Computed values

According to DFT-PBEsol, the (100) surface plane of TiGaSb in Fdd2, #43 (3.9 Å thin film) has a work function Φ of 4.49 eV.
At the SevenNet-0 (machine-learned potential) level, the (010) surface plane of MgZn₂O₃ in Imm2, #44 (4.8 Å thin film) shows a surface formation energy of 0.92 J/m2.
According to DFT-PBE, Ni₃AgIn₈ in P422, #89 has a heat of formation of -0.08 eV per atom.
At the PBE0@PBE level, the (010) surface of orthorhombic ZnSb in Pbca (3.8 Å film) shows a computed band gap E_g of 2.08 eV. Experiment gives bulk ZnSb (Pbca) a band gap of 0.5 eV.
At the MACE-MPA-0 (machine-learned potential) level, Mn₆AlGaC₂ in Fm3̄m, #225 shows a bulk modulus B_0 of 164 GPa.
According to r2SCAN+rVV10, the (010) surface plane of MgCd₂Te₃ in Imm2, #44 (13.7 Å thin film) has an ionisation energy of 5.83 eV.
At the DFT (LDA) level, a neutral N vacancy (site 2 of 8) in Ge3Si3N8 in Cc (28-atom cell) shows a net spin magnetization integrated over the cell of 1 μ_B and a maximum spin magnetic moment on a single atom of 0.435 μ_B.
At the revPBE level, a 2D sheet of alpha-GeS (2L) shows an electron affinity (EA) of 3.32 eV. Experimentally, GeS (Pnma) has an electron affinity of 4.11 eV (photoemission ionisation energy minus band gap).
According to DFT-PBEsol, a (001)-oriented slab of AgCu (ca. 9 Å thick, outermost silver exchanged for indium) has a mean distance to the closest neighbouring atom of 2.566 Å, a geometric thickness (center to center of the outermost atoms) of 7.426 Å and a nearest-neighbor distance between a substituted site and the rest of the film of 2.677 Å.
At the DFT-PBE level, TiVC₂ in R3̄m, #166 shows a DOS near E_F (about ±0.2 eV) of 0.430 states/eV per atom and a Fermi-surface average of v_F of 4.018 10⁵ m/s.
At the rev-vdW-DF2 level, a 2D sheet of TiMoTe₄ in Pmn2₁, #31 (2L) (remark: doubtful) shows a work function Φ of 5.14 eV.
According to DFT (LDA), the (010) surface of SnGe2N4 in P21/m (4.8 Å film) has an ionisation energy of 6.20 eV.
According to PW91, the (112̄0) surface plane of Ti₂Pt₂GeSi in R3m, #160 (8.3 Å thin film) (remark: doubtful: the gap is so narrow that the bands may be crossed or inverted) has a computed band gap E_g of 0.08 eV.
According to revPBE, the (11-20) surface of breithauptite (NiSb) in P63/mmc (7.8 Å film) has a work function Φ of 4.56 eV.
According to DFT-PBE, the (010) surface plane of Hg₃Se₂Te in Imm2, #44 (6.8 Å thin film) has a mean distance to the closest neighbouring atom of 2.690 Å, an extent of the slab's atomic coordinates along the surface normal of 4.838 Å and a minimum interatomic distance of 2.651 Å.
According to PBE+D3(BJ), a neutral S_Mo center in WMoS₂Se₂ in P6̄m2, #187 (24-atom host supercell, chemical potentials taken from the elemental phases) has a ΔE_f of 5.03 eV.